AgCu5 [R32, No. 155], using the RhCu5 cell parameters | r2SCAN | calculated band gap 0.0 eV
ordered LiIn0.5Al0.5Se2 [I-4, No. 82] | WC | calculated band gap 2.2 eV
SrB2SiS6 [P1, No. 1], using the BaB2SiS6 cell parameters | DSH | calculated band gap 4.5 eV
LuRhPtAu [Pmmm, No. 47], using the ScRhPtAu cell parameters | LDA | calculated band gap 0.0 eV
half-Heusler ZrIrSb | DD-RSH-CAM | calculated band gap 1.9 eV; vs observed: optical gap = 1.9 eV (diffuse reflectance)
SrNiAuCd [R3m, No. 160], using the SrNiAuZn cell parameters | HSE06 | calculated band gap 0.0 eV
RbLaSeTe [R3m, No. 160], using the CsLaSeTe cell parameters | WC | calculated band gap 1.8 eV
LiSrCuCl3F3 [P1, No. 1] | TM (remark: not the ground state) | calculated band gap 0.4 eV